First-principles data

## Cu2CdIn2Se5 (space group P1)
r²SCAN results
lattice constant a: 4.162 Å
lattice constant b: 5.856 Å
lattice constant c: 11.02 Å

## Au2SiTe4, (101) film, about 10 Å thick (on the ordered crystal's own axes)
PBEsol results
lattice constant a: 5.782 Å
lattice constant b: 13.34 Å
mean distance to the nearest neighbour: 2.558 Å
height between the outermost atoms: 9.188 Å

## TaWMo2Co12 (space group P-6m2), Mo-site Nb (Nb(Mo)), 1 in 6
r²SCAN results
lattice constant a: 5.081 Å
lattice constant c: 8.183 Å
mean distance from the doped site to its 12 nearest neighbours: 2.566 Å
change in volume per atom: 0.294 %

## NbMoN (space group P4/nmm)
r²SCAN results
lattice constant a: 3.091 Å
lattice constant c: 7.797 Å
measured: a = 3.095, c = 7.799 Å

## thortveitite-type cadmium pyrovanadate
PBEsol results
lattice constant a: 6.986 Å
lattice constant b: 9.056 Å
lattice constant c: 5.014 Å
density: 4.715 g/cm³
mean distance to the nearest neighbour: 1.806 Å
β of the conventional cell: 103.0 °
measured: a = 7.088, b = 9.091, c = 4.963 Å (on the paper's own axes)

## langasite-type Ca3Ga3Si2TaO14, O-site N (N(O)) (next to 1 Ga and 1 Si), 1 in 28
r²SCAN results
lattice constant a: 8.139 Å
lattice constant c: 4.977 Å
mean distance from the doped site to its 2 nearest neighbours: 1.809 Å
change in volume per atom: 0.677 %

## Ga2S2Te (space group I4_1md), Te-site Bi (Bi(Te)), 1 in 8
HSE06 results
lattice constant a: 7.171 Å
lattice constant c: 10.27 Å
mean distance from the doped site to its 2 nearest neighbours: 2.712 Å
change in volume per atom: 0.135 %

## iron diindium tetraselenide (space group I-42m), Fe-site Ag (Ag(Fe)), 1 in 5
r²SCAN results
lattice constant a: 5.801 Å
lattice constant c: 11.64 Å
mean distance from the doped site to its 4 nearest neighbours: 2.646 Å
change in volume per atom: 0.149 %

## Ta3Nb3AsP5 (space group P1), Ta-site Hf (Hf(Ta)) (next to 4 As and 2 P), 1 in 12
PBEsol results
lattice constant a: 3.339 Å
lattice constant b: 3.338 Å
lattice constant c: 17.21 Å
mean distance from the doped site to its 6 nearest neighbours: 2.585 Å
change in volume per atom: 0.527 %

## Ag2ZnSiO4 (space group Pc), Si-site vanadium, 1 in 4
r²SCAN results
lattice constant a: 5.509 Å
lattice constant b: 5.507 Å
lattice constant c: 8.840 Å
mean distance from the doped site to its 4 nearest neighbours: 1.724 Å
change in volume per atom: 2.390 %

## VMo (space group Pm-3m), vanadium-site Hf (Hf(V)), 1 in 16
r²SCAN results
lattice constant a: 3.073 Å
mean distance from the doped site to its 8 nearest neighbours: 2.730 Å
change in volume per atom: 1.571 %

## CaNbRh2, (110) film, about 9 Å thick (on the ordered crystal's own axes)
PBEsol results
lattice constant a: 4.437 Å
lattice constant b: 7.249 Å
mean distance to the nearest neighbour: 2.689 Å
height between the outermost atoms: 7.686 Å